Simulation summary

Compound  Space group  Case  Method  Result  experiment
Y3Ga2Ge2  No. 71  spin-orbit: if heavy  r2SCAN  r2SCAN electron-phonon resistivity at 300 K in the lowest-resistivity direction, including any SOC correction 33.54 uOhm cm; resistivity anisotropy ρ_max/ρ_min (r2SCAN, with any spin-orbit correction) 2.16; Ziman resistivity ρ_e-ph at T = 77 K (r²SCAN plus SOC correction, if any) 8.52 uOhm cm; phonon-limited TCR at 300 K (r2SCAN, including any SOC correction) 0.355 % per K; Drude scattering time τ at 300 K 9.0 fs; r2SCAN plasma frequency 3.34 eV  -
Ta2W2B (0 6 1)  No. 63  -  r2SCAN  vacuum work function 4.63 eV  -
CaLaWO4F3  No. 9  -  PBEsol  theoretical minimum vertical gap between the valence and conduction bands 4.21 eV  -
KSb2Se4  No. 2  -  HSE06  theoretical band gap E_g 1.61 eV  -
ZnNi4O5  No. 12  -  r2SCAN+U  density ρ 6.81 g/cm³; E_hull (compound itself excluded from the hull) 25 meV per atom  -
SrCdO2  Pmmn  -  r2SCAN  magnetic moment 0.00 μ_B/atom  -
CsGa2Al2Sb3Te2  No. 115  -  r2SCAN+rVV10  K_0 40 GPa  -
Cs2ZnSnTe4  No. 15  -  r2SCAN+rVV10  shear modulus μ 7 GPa; tensile modulus 19 GPa  -
NaPd3Hg5 (0001)  No. 191  -  r2SCAN  surface energy γ 0.36 J m⁻²  -
CaMgAl4C4  No. 10  -  r2SCAN  shear modulus μ 107 GPa; tensile modulus 254 GPa  -
Cu2PuO4  I41/a  -  r2SCAN+U  magnetic moment 0.00 μ_B/atom  -
stannite-type CuZn2GaS4  -  temperature: 300  Boltzmann equation in the hybrid HSE06  Tr(κ_ph)/3 at 300 K at the HSE06 level 14.7 W m⁻¹ K⁻¹; min. principal κ_L (300 K, BTE, HSE06) 14.38 W m⁻¹ K⁻¹; max-to-min anisotropy ratio of the phonon thermal conductivity at 300 K from HSE06 BTE calculations 1.07; mean ratio of phonon linewidth to phonon frequency at 300 K from the Boltzmann equation with HSE06 force constants 2.59 %; proportion of lattice thermal conductivity due to interband phonon tunnelling at 300 K (Boltzmann transport, HSE06) 1.50 %  -
Sr3MoO6  P21/c  -  r2SCAN  shear modulus μ 46 GPa; tensile modulus 121 GPa  -
InGa4N5  No. 36  -  HSE06  theoretical minimum vertical gap between the valence and conduction bands 2.55 eV; density ρ 6.37 g/cm³; E_hull (compound itself excluded from the hull) 33 meV per atom  InGa4N5 (alloy, P63mc): band gap 2.66 eV (film, 45 nm, band-edge photoluminescence peak)
Ca2In2O5  No. 62  -  r2SCAN  density ρ 5.07 g/cm³; E_hull (compound itself excluded from the hull) 70 meV per atom; cohesive energy 4.98 eV atom⁻¹  -
Na16Tl4GeTe12  No. 197  -  r2SCAN with the gap of HSE06, with independent particles  extinction coefficient k of the film at 248 nm 1.60; n (film, λ = 248 nm) 2.55  -
2H-GaSb  -  -  G0W0@r2SCAN, with spin-orbit coupling where it matters, averaged at 300 K, over all directions  avg. m_h* at the G0W0 level 0.22 m_0  GaSb (F-43m): hole mass 0.4 m_e (298 K)
Li6VSe4Br3  No. 146  -  r2SCAN  volume per atom 24.4 Å³ per atom  -
SiC  No. 166  -  r2SCAN  density ρ 3.18 g/cm³; E_hull (compound itself excluded from the hull) 80 meV per atom; cohesive energy 6.36 eV atom⁻¹  SiC (6H, P63mc): density 3.21 g/cm³ (calculated from cell, X-ray); SiC (phase not stated): cohesive energy 6.34 eV per atom
AlPSe4  No. 82  -  r2SCAN  volume per atom 26.8 Å³ per atom  -
Li2Cu5S5  C2  -  r2SCAN  difference in reflectivity between polarization directions at a wavelength of 633 nm 5 points; average interband ε_2 from 800 to 2500 nm 4.8; average C_abs/V of a small sphere in water (λ = 700–1350 nm) 43.9 μm² per μm³; average C_abs/V of a small sphere in water (λ = 400–700 nm) 10.5 μm² per μm³  -
CaZn2  No. 194  -  r2SCAN  E_form -0.30 eV atom⁻¹  CaZn2 (Imma): formation enthalpy -22.5 kcal/mol (298 K)
Ca2SnGeTe4  No. 8  -  HSE06  theoretical minimum vertical gap between the valence and conduction bands 0.82 eV  -
YBO3  No. 155  -  r2SCAN+rVV10  magnetic moment 0.00 μ_B/atom  -